Task: estimate the r2SCAN+U result for monoclinic Sr2YWO6 [P21/c].
Answer: magnetic moment 0.10 μB per atom

Q: What does r2SCAN give for orthorhombic Mn3Fe13 [Amm2]?
A: The magnetic moment is 2.29 μB per atom.

Task: estimate the r2SCAN result for tetragonal V3Cr2Ga [P4/mmm].
Answer: magnetic moment 0.00 μB per atom

Task: estimate the r2SCAN+U result for orthorhombic LaTi2O5 [Pmmn].
Answer: magnetic moment 0.00 μB per atom

Q: What does r2SCAN give for monoclinic Fe3RhPt6 [P21/m]?
A: The magnetic moment is 1.35 μB per atom.

Q: What does r2SCAN give for tetragonal Ni8Te [I4/mmm]?
A: The magnetic moment is 0.45 μB per atom.

Task: estimate the r2SCAN result for orthorhombic Nb3NiN [Cmcm].
Answer: magnetic moment 0.07 μB per atom

Q: What does r2SCAN give for orthorhombic Fe2NiAl [Immm]?
A: The magnetic moment is 1.41 μB per atom.
Experiment gives Fe2NiAl (inverse Heusler, Hg2CuTi type, F-43m) a saturation moment per atom of 1.115 μB (SQUID magnetometry).